1. monoclinic MoWNbS6 (space group Cm): r²SCAN+rVV10 formation energy -1.08 eV/atom
2. LiInO2 (space group R-3m), (11-20) surface, 4.8 Å film: DFT (PBEsol) ionization energy 5.11 eV
3. rhombohedral B5N3As2 (space group R3m), neutral B_{As} (site 2 of 2), relative to the pure elements, supercell of 40 atoms: AM05 (remark: doubtful: it includes the strain energy of another functional's geometry) formation energy -2.67 eV
4. CdSiBi2 (space group I-42d), (110) surface, 11.5 Å film: DFT (PBE) ionization energy 4.13 eV
5. α-SnS, (010)-oriented surface, film thickness 8.0 Å: HSE06@PBE calculated band gap 1.57 eV; vs experiment: bulk SnS (orthorhombic (GeS-type, Pnma)): band gap = 1.16 eV (single crystal, 20 K, x-polarised optical absorption)
6. zincblende BP (space group F-43m), (110)-oriented surface, film thickness 16.1 Å: DFT (PBE) electron affinity 5.11 eV
7. trigonal Al3Pt2 (space group P-3m1), Sn_{Al} (11-fold site), biaxial ε_∥ = -0.8% on (0001), doping level 1/27: DFT (PBEsol) lattice constant a 4.174 Å, lattice constant c 5.241 Å, mean distance from the doped site to its 11 nearest neighbours 2.869 Å, change in volume per atom 0.589 %
8. orthorhombic BaSi2 (space group Pnma): DFT (PBE) lattice constant a 9.093 Å, lattice constant b 6.746 Å, lattice constant c 11.58 Å; vs experiment: a = 8.92, b = 6.75, c = 11.57 Å (diffraction, on the paper's own axes)
9. Pt2Sn2Se7S, freestanding sheet: DFT (PBEsol) calculated band gap 0.80 eV
10. orthorhombic ReW2Mo (space group Ama2): SevenNet-0 (machine-learned potential) transverse speed of sound in a polycrystal 2.211 km/s, elastic Debye temperature 295.2 K
11. 2H-WS2 (space group P63/mmc), neutral S vacancy, 24-atom cell: r²SCAN+D3(BJ) mean outward shift of the defect site's first shell of neighbours -0.042 Å, largest shift of a host atom 0.049 Å
12. Mo4S6TeSe, freestanding sheet: RPBE (remark: doubtful: it includes the strain energy of another functional's geometry) formation energy -0.70 eV/atom
13. hexagonal PbBr2 (space group P63mc), freestanding sheet, N = 3 layers: DFT-LDA (remark: doubtful) electron affinity 4.50 eV
14. Li2ZrTeO6 (space group R3): HSEsol calculated widest gap near the Fermi level 4.665 eV, calculated gap between filled and empty levels 4.665 eV; vs experiment: band gap = 4.06 eV
15. WMoN (space group I-4m2), (100) surface, 4.2 Å film: DFT (PBEsol) work function 4.16 eV
16. orthorhombic Mo2TiSi6 (space group C222), (001)-oriented surface, film thickness 13.0 Å: r2SCAN meta-GGA surface energy 2.17 J/m2